Computed values

With HSE06 + SOC, we obtain for holes in CaAgBi (P63/mmc) a maximum PF/τ at 300 K of 0.92 ×10¹⁰ W/(m K² s), a maximum PF/τ at 600 K of 4.0 ×10¹⁰ W/(m K² s) and a maximum PF/τ at 900 K of 8.7 ×10¹⁰ W/(m K² s).
With r²SCAN+rVV10, we obtain for BaSbSe2F (P-1) a r.m.s. amplitude of vibration of selenium parallel to the a axis at 298 K of 0.122 Å, a root mean square displacement (RMSD) of Se along the crystallographic b axis at 298 K of 0.130 Å, an rms thermal displacement of Se atoms parallel to c at 298 K of 0.155 Å, a r.m.s. amplitude of vibration of fluorine parallel to the a axis at 298 K of 0.116 Å, a root mean square displacement (RMSD) of F along the crystallographic b axis at 298 K of 0.117 Å and an rms thermal displacement of F atoms parallel to c at 298 K of 0.133 Å.
With r²SCAN+rVV10, we obtain for Ag2MgSnSe4 (I-42m) a mean atomic volume of 27.0 Å³/atom.
Calculations on electrons in Ag3AsO4 (silver(I) arsenate) (C2/c) with HSE06 + SOC yield a thermopower S with 1e+18 carriers/cm³ at 600 K of -485 μV K⁻¹, a thermopower S with 1e+19 carriers/cm³ at 600 K of -289 μV K⁻¹ and a thermopower S with 1e+20 carriers/cm³ at 600 K of -117 μV K⁻¹.
Calculations on Hf2N2S (P-3m1) with r²SCAN + SOC yield a 600 K conductivity-to-relaxation-time ratio (undoped) of 3.7e-05 ×10¹⁸ per Ω m s and a 900 K conductivity-to-relaxation-time ratio (undoped) of 0.0033 ×10¹⁸ per Ω m s.
With r²SCAN+U, we obtain for MnOF (Imma) (for T = 600 K) a cubic anharmonic force as a percentage of the harmonic force at classical thermal displacements of 24, a percentage share of four-phonon interactions in the scattering of heat-conducting phonons of 24 and a percentage of κ_lat carried by phonon coherences of 10.
With DFT-r2SCAN, we obtain for BaPd2P2 (P4/mmm) an rms vibrational amplitude of barium along a single axis at T = 298 K of 0.103 Å, an rms vibrational amplitude of palladium along a single axis at T = 298 K of 0.108 Å and an rms vibrational amplitude of phosphorus along a single axis at T = 298 K of 0.093 Å.
Calculations on holes in C6H3Li2N3O7 (P21) with HSE06 + SOC (remark: The holes are so heavy that they may hop rather than move in bands, which the calculation assumes) yield a thermopower S with 1e+18 carriers/cm³ at 600 K of 767 μV K⁻¹, a thermopower S with 1e+19 carriers/cm³ at 600 K of 568 μV K⁻¹, a thermopower S with 1e+20 carriers/cm³ at 600 K of 369 μV K⁻¹ and a thermopower S with 1e+21 carriers/cm³ at 600 K of 167 μV K⁻¹.
Calculations on Sr2MgBi2 (Cmc21) with r²SCAN+rVV10 and r²SCAN yield an elastic stiffness constant C44 of 15.6 GPa, an elastic stiffness constant C55 of 27.0 GPa and an elastic stiffness constant C66 of 30.4 GPa.
Calculations on ScRuSbO6 (P42nm) (at 600 K) with DFT-r2SCAN yield a lattice thermal conductivity κ_L of 10 W m-1 K-1, a lattice thermal conductivity without isotope scattering of 10 W m-1 K-1, a lattice thermal conductivity κ_L for 100 nm grains of 7.0 W m-1 K-1, a lattice contribution to the thermal diffusivity of 3.1 mm²/s, a volumetric heat capacity at constant volume of 3.32 MJ/(m³ K) and a heat-capacity-weighted anharmonic phonon linewidth as a percentage of frequency of 2.1.
Calculations on AlBS3 (Cmc21) (at 300 K) with r²SCAN+rVV10 yield a cubic anharmonic force as a percentage of the harmonic force at classical thermal displacements of 14, a percentage share of four-phonon interactions in the scattering of heat-conducting phonons of 3 and a percentage of κ_lat carried by phonon coherences of 1.
Calculations on D022 TaNi3 (I4/mmm) with DFT-r2SCAN yield a Tc with μ* = 0.10 of 0.00 K and a Tc with μ* = 0.16 of 0.00 K.
With r²SCAN+U, we obtain for pyrochlore Y2Mn2O7 (remark: without LO-TO splitting) a highest phonon wavenumber at q = 0 (without LO–TO splitting) of 701 cm⁻¹. Experimentally, it has a highest zone-centre phonon of 591 cm⁻¹ (powder, Raman).
With DFT-r2SCAN, we obtain for Ba6Ru2ON6 (R-3) a formation energy of -0.94 eV/atom.
With HSE06 + SOC, we obtain for electrons in BeAs2 (P21/c) a thermopower S with 1e+18 carriers/cm³ at 300 K of -553 μV K⁻¹, a thermopower S with 1e+19 carriers/cm³ at 300 K of -356 μV K⁻¹, a thermopower S with 1e+20 carriers/cm³ at 300 K of -173 μV K⁻¹ and a thermopower S with 1e+21 carriers/cm³ at 300 K of -28 μV K⁻¹.
Calculations on SrAl4O7 (strontium dialuminate) (Pmn21) with DFT-r2SCAN (remark: signs depend on the cell's orientation) yield an optical-phonon contribution to the Pockels tensor element r33 of 3.85 pm/V, an optical-phonon contribution to the Pockels tensor element r23 of -1.57 pm/V, an optical-phonon contribution to the Pockels tensor element r51 of 0.66 pm/V, an optical-phonon contribution to the Pockels tensor element r42 of -0.41 pm/V and an optical-phonon contribution to the Pockels tensor element r13 of 0.25 pm/V.